Computed values

| Formula | Space group | Case | Method | Result | measured |
|---|---|---|---|---|---|
| TaNbTiSnS8 | P-1, No. 2 | - | r²SCAN+D3(BJ) | mean Ta–neighbor distance (6 nearest neighbors) 2.463 Å | - |
| BaCaBi2O4I2 | Amm2 | +1% biaxial strain in the (001) plane | SevenNet-0 (machine-learned potential) | atomic volume 24.7 A^3/atom | - |
| Ga3N2Sb | Cm, No. 8 | - | HSE06 | atomic volume 16.2 A^3/atom | - |
| AgH2N | P-421m, No. 113 | - | r²SCAN+D3(BJ) | density 5.654 g/cm³; average nearest-neighbor distance ⟨dNN⟩ 1.387 Å; a-axis length 4.009 Å; lattice parameter c 4.529 Å; mean distance d_avg of the 8 nearest atoms from the Ag site 2.535 Å | - |
| Pb3Sn2S4Se | R3m | +1.6% biaxial strain in the (0001) plane | PBEsol | lowest q = 0 optical phonon frequency ν_opt (minus sign if imaginary) 15.64 cm-1 | - |
| BaGaInS4 | P4/nbm | - | AM05 | calculated band gap Eg 2.39 eV | - |
| ScGa2AlN4 | Cmmm, No. 65 | biaxial ε∥ = +1%, (010) plane | GW (G0W0 from r²SCAN) | calculated lowest direct band-gap energy E_dir 1.555 eV | - |
| Mn3Si | Fm-3m, No. 225 | -3.6% strain along the [001] axis, no transverse cell relaxation | MN15-L | calculated band gap Eg 0.00 eV | unstrained Mn3Si (Fm-3m): band gap 0 eV (a metal, no gap) |
| MgGa2GeN4 | I-42m | - | WC | electron band mass 0.18 m₀ | - |
| Cs2MgH4 | I4/mmm, No. 139 | -1.6% [100] uniaxial strain | LDA | elastic strain energy 0.634 meV atom⁻¹; stress along the uniaxial loading direction (positive for tension) -0.649 GPa | - |
| ZnAlBO4 | I-4, No. 82 | - | HSE06 | calculated lowest direct band-gap energy E_dir 6.299 eV | - |
| Sc2Ni3Rh3B4 | Cmmm | - | PET-OMat-S (machine-learned potential) | bulk modulus B 211 GPa | - |
| MgAg2SiS4 | I-42m, No. 121 | - | r²SCAN+D3(BJ) | ΔEf -0.82 eV per atom | - |
| In2Ga2AlSb5 | R3m, No. 160 | - | PBEsol | ΔEf -0.08 eV per atom | - |
| CsCl-type VRu | - | - | vdW-DF | D(E) averaged from about 0.4 eV below to about 0.4 eV above EF 1.699 states/eV per atom | - |
| InGeS3 | C2/m, No. 12 | - | MACE-MPA-0+D3(BJ) (machine-learned potential) | atomic volume 23.0 A^3/atom | - |